DFT results

DFT-PBEsol gives ordered CoSi0.25Ge0.75 [R3] an elastic constant C44 of 88.75 GPa, a Poisson's ratio (Hill average) of 0.291, a longitudinal speed of sound in a polycrystal of 6.123 km/s, a transverse speed of sound in a polycrystal of 3.325 km/s and an elastic Debye temperature of 488.4 K.
SevenNet-l3i5 (machine-learned potential) gives TiAgAl2 [P3m1] a formation energy of -0.10 eV/atom.
DFT-PBE gives AsGaInSb [P3m1] (-3.6% biaxial strain in the (0001) plane) a volume of 28.5 Å³/atom.
DFT-PBE gives Pb3S9Ti2Zr [P-3m1] (remark: doubtful: the gap is so narrow that the bands may be crossed or inverted) a calculated smallest direct gap of 0.294 eV.
GW (G₀W₀@PBE) predicts that P2PbSi [P3m1] has a calculated band gap of 0.56 eV.
PET-OMat-S (machine-learned potential) gives a two-dimensional structure of HfS2TaTe2 (+1% biaxial strain in its plane) an energy relative to the unstrained cell of 1.659 meV/atom and a mean in-plane stress, positive in tension of 0.684 N/m.
MACE-MPA-0 (machine-learned potential) predicts that NiSi2Zr [P4/mmm] has a bulk modulus of 162 GPa.
DFT-PBEsol predicts that a two-dimensional structure of PtSe2 (+2.4% uniaxial strain in its plane, at right angles to a shortest lattice vector, other dimensions held) has a hole mass (harmonic mean over directions) of 0.668 m_e, an energy relative to the unstrained cell of 5.198 meV/atom and a uniaxial stress, positive in tension of 1.774 N/m.
DFT-PBEsol gives ordered Hf0.5Zr0.5Zn3 [I4mm] (on the lattice of HfZrAl6) a mean distance to the nearest neighbour of 2.759 Å and a mean distance from the Zn site to its 12 nearest neighbours of 2.891 Å.
PET-OMat-S (machine-learned potential) predicts that GaN6Sc2Y3 [P3m1] has a bulk modulus of 169 GPa.
DFT-PBEsol predicts that Ge2O6SnZr [I4mm] has a calculated band gap of 1.58 eV.
DFT (LDA) predicts that Al3N8P3 [P-6] has a density of 3.197 g/cm³, a mean distance to the nearest neighbour of 1.656 Å, a lattice constant a of 7.753 Å, a lattice constant c of 2.852 Å and a mean distance from the P site to its 4 nearest neighbours of 1.668 Å.
DFT (r2SCAN) gives Ba2GaO6Ta [P4/mmm] (+2.4% biaxial strain in the (100) plane) an energy relative to the unstrained cell of 13.42 meV/atom and a mean in-plane stress, positive in tension of 6.415 GPa.
DFT-PBE gives a two-dimensional structure of ordered W0.5Mo0.5Se2 (+0.8% biaxial strain in its plane) a hole mass (harmonic mean over directions) of 0.524 m_e, an energy relative to the unstrained cell of 1.491 meV/atom and a mean in-plane stress, positive in tension of 1.071 N/m.
DFT-PBEsol predicts that AlO6Ti3 [R3] has a density of 4.504 g/cm³, a mean distance to the nearest neighbour of 1.937 Å, a lattice constant a of 4.991 Å, a lattice constant c of 13.66 Å and a mean distance from the Al site to its 6 nearest neighbours of 1.919 Å.
GFN1-xTB (tight binding) predicts that PbSi7 [R3m] has a density of states within about 0.2 eV of the Fermi level of 0.231 states/eV per atom.
DFT-PBEsol predicts that Ga3InN6Sc2 [Pm] (+2% biaxial strain in the (001) plane) has a volume of 10.9 Å³/atom.
PET-OMat-S (machine-learned potential) predicts that Si4TaTi2Zr [Pm] has a shear modulus (Hill average) of 96.90 GPa and a Young's modulus (Hill average) of 240.6 GPa.
When F2OTi (cubic, Pm-3m) at ambient pressure is measured, the band gap is 2.97 eV (powder, UV-Vis diffuse reflectance). hybrid DFT (HSE06) gives F2OTi [P4/mmm] (at 1.5 GPa) a calculated band gap of 3.82 eV.
DFT (r2SCAN) gives a two-dimensional structure of H6Na2Se6Sn an electron affinity of 3.28 eV.
DFT-PBEsol gives BiFe3GaY [P-6m2] (on the lattice of YRu3GaBi) (remark: doubtful) a net magnetic moment of 1.06 μB/atom.
Experimentally, unstrained ClLi (NaCl structure, Fm-3m) has a band gap of 9.4 eV. GW (G₀W₀@LDA) gives wurtzite ClLi (-2.4% biaxial strain in the (0001) plane, other dimensions held) a calculated band gap of 9.10 eV.
DFT (r2SCAN) gives Ba2O7Ta2 [Imma] (+1.5% biaxial strain in the (010) plane) a calculated smallest direct gap of 3.670 eV.
DFT-PBEsol predicts that Cd2ClP [R3m] (+1.6% biaxial strain in the (0001) plane) has a strain normal to the (0001) plane of -1.332 %.